Computed values

compound, symmetry, system, theory, calculated smallest direct gap [eV], lab value
MgCd₂Zn₅Te₈ (magnesium cadmium zinc telluride), P3m1, -, HSE, 1.895, -
Ga₃AlP₂As₂, R3m, +1% equibiaxial strain in (112̄0), HSE, 1.884, -
Sr₂CuInO₃S, P4/nmm, -, GW (G0W0@r2SCAN), 1.754, "band gap = 2.29 eV (powder, diffuse reflectance)"
intermetallic MgTiIrIn, F4̄3m, -, HSE, 1.610, -
zinc blende aluminum antimonide, -, -2.4% equibiaxial strain in (001), PBEsol+SOC, 1.243, "unstrained AlSb (zincblende, F-43m): smallest direct gap = 2.3 eV (295 K, critical point E0, electroreflectance)"
zinc silicon nitride, R3m, -, r2SCAN+D4, 1.193, -
Ba2Ca2SiGeTe8, Pm, -, HSE, 1.401, -
Sc2Se3, Pnma, -, HSE, 0.889, Sc2Se3 (Fddd): band gap = 2.13 eV
NaMg2AlS4, I-42m, -, HSE12s, 4.609, -
weberite-type La3TaO7, Cmcm, +1% uniaxial strain along [100], HSE, 5.124, "unstrained La3TaO7 (orthorhombic weberite, Cmcm): band gap = 4.6 eV"
NaVOBr₃Cl, P1, -, DD-PBE0+SOC, 1.874, -
Sr2AlNbO6, Fm-3m, "+1.6% uniaxial strain along [110], other dimensions held", mTASK, 4.044, -
MgZn₅O₆ (magnesium zinc oxide), P3m1, -, evGW@r2SCAN, 3.710, -
SrWO4, Cmc21, -, HSE, 3.350, -
Li₇TaO₆ (lithium tantalum oxide), R3, -2.25% equibiaxial strain in (112̄0), DFT-LDA, 4.656, -
BeCd2HgSe4, Pmm2, -, HSE, 1.358, -
Ba₂Bi₂O₂Te₃, C2/m, in the unit cell of Ba₂Bi₂O₂Se₃, optB86b-vdW, 1.276, -
tetragonal zircon bismuth orthovanadate, I4₁/amd, "+1.6% (001) biaxial strain, out-of-plane dimension fixed", HISS, 4.453, -
RbBe₂F₅ (rubidium beryllium fluoride), C2, -, HISS, 10.52, -
BaB₂SiS₆, P1, -, r²SCAN, 3.270, -
MgO, P42/mnm, -, GLLB-SC, 7.146, MgO (Fm-3m): band gap = 7.7 eV (approximate)
MgAs₂O₆, P3̄1m, -, DD-r2SCANH, 7.239, -
In₂AlP₂As, I4̄m2, "+1.6% (001) biaxial strain, out-of-plane dimension fixed", HSE, 1.544, -
indium tantalate, C2/m, "ε = +1.5% along [010], all other strain components zero", RS-DDH, 6.390, -